r²SCAN gives hexagonal Cl2O11W4 (#183) a calculated bandgap of 1.63 eV.

r²SCAN predicts that orthorhombic intermetallic Sm4Mg13Ni4Cd3 (#38) (remark: 4f levels left out) has a calculated bandgap of 0.00 eV.

HSE predicts that trigonal Na2AgCl3 (sodium silver chloride) (#164) has a calculated bandgap of 3.63 eV.

r²SCAN gives monoclinic La2LuAlO6 (lanthanum lutetium aluminum oxide) (#14) (non-spin-polarized) a calculated bandgap of 4.77 eV.

HSE predicts that cubic PbO (lead oxide) (#198) has a calculated bandgap of 3.17 eV. In experiments on PbO (P4/nmm), the band gap is 1.94 eV (an indirect gap, at 300 K, by optical absorption, on a single crystal).

HSE gives orthorhombic AsCr2O6Sb (#26) a calculated bandgap of 2.50 eV.

HSEsol predicts that hexagonal Ba2SrAg3P3 (barium strontium silver phosphide) (#187) has a calculated bandgap of 0.29 eV.

r2SCANh gives VOF (Pna21) a calculated bandgap of 1.14 eV.

r²SCAN gives tetragonal Ta4Co5As5 (tantalum cobalt arsenide) (#82) a calculated bandgap of 1.36 eV.

an optimally tuned hybrid with spin-orbit coupling predicts that cubic SnO (tin oxide) (#198) has a calculated bandgap of 3.13 eV. Experiment gives SnO (P4/nmm) a band gap of 0.7 eV (indirect, approximate).

HSE predicts that hexagonal CMgN2 (#194) has a calculated bandgap of 4.97 eV.

DD-r2SCANH gives tetragonal BNaO2 (#122) a calculated bandgap of 10.54 eV.